Simulation summary

formula & space group & case & theory & result & expt. \\
\hline
Pb2TiTcO6 & Fm-3m & - & r²SCAN+rVV10 & volume per atom 12.3 Å3/atom & - \\
AuBa$_3$ & P6$_3$/mcm & - & PBEsol & magnetization M 0.00 μB per atom & - \\
ordered Hf$_2$Ta$_{0.5}$Nb$_{1.5}$O$_9$ & P1 & - & HSE06 & computed bandgap 4.37 eV & - \\
O$_6$SnSr$_2$Ti & I4/m & - & r²SCANh & magnetization M 0.00 μB per atom & - \\
As$_3$IOS$_5$ & P$\bar{1}$ & - & r²SCAN+D4 & volumetric mass density 3.15 g/cm^3; decomposition energy ΔE$_d$ (compound minus competing phases) 119 meV per atom & - \\
O$_3$TiV & R3c & - & r²SCAN+U & volumetric mass density 4.69 g/cm^3 & - \\
antiperovskite CdNNi$_3$ & - & - & r2SCAN & volume per atom 11.1 Å3/atom & volume = 11.40 Å³/atom (diffraction) \\
Br$_5$Mn$_4$N & I$\bar{4}$ & - & r²SCAN+U+rVV10 & volume per atom 26.8 Å3/atom & - \\
SrCrO2 & Cmcm & - & r²SCAN+U & volumetric mass density 4.82 g/cm^3; decomposition energy ΔE$_d$ (compound minus competing phases) 174 meV per atom & - \\
AgLaOSe & P4/nmm & - & DD-r²SCANH with spin-orbit coupling & computed bandgap 2.44 eV & - \\
MnO & F-43m & start: HSE06 & spin-polarised G0W0 from HSE06 & separation between the conduction band edge and the lowest unoccupied d level in G₀W₀ starting from HSE06 2.77 eV & - \\
LuTiGe & I4/mmm & - & r2SCAN & volumetric mass density 8.18 g/cm^3; decomposition energy ΔE$_d$ (compound minus competing phases) 12 meV per atom; E$_{coh}$ 5.07 eV atom⁻¹; N(E$_F$) 0.43 per eV per atom & - \\